Formula & Symmetry & Case & Functional & Remark & Highest zone-center phonon frequency [cm⁻¹] & lab value \\
\hline
AgMg & R-3m, no. 166 & - & MACE-MPA-0 (machine-learned potential) & without LO-TO splitting & 214 & - \\
Mo₃InTe₃ & P6₃/m, no. 176 & +1% axial strain in the [11-20] direction & DFT-PBE & without LO-TO splitting & 268 & - \\
rock-salt LiBr & Fm-3m, no. 225 & - & DFT (r2SCAN) & without LO-TO splitting & 159 & LiBr (Fm-3m): highest zone-centre phonon = 170 cm⁻¹ (film, far-infrared transmission) \\
Ta₃NiSi₄ & Pm, no. 6 & - & MACE-MPA-0 (machine-learned potential) & without LO-TO splitting & 442 & - \\